{"compound": "La2OSe2", "space_group": "P21/c", "system": "-0.8% biaxial strain in the (001) plane", "method": "PET-MAD-S 1.6 (machine-learned potential)", "strain-induced change in total energy [meV atom⁻¹]": 1.078, "mean in-plane stress σ∥ (positive = tensile) [GPa]": -0.909}
{"compound": "A7 Sb", "system": "under 6 GPa pressure", "method": "PBE", "cell volume per atom [Å^3/atom]": 28.1, "expt.": "Sb (R-3m) at ambient pressure: volume 29.96 Å³/atom (4 K, diffraction)"}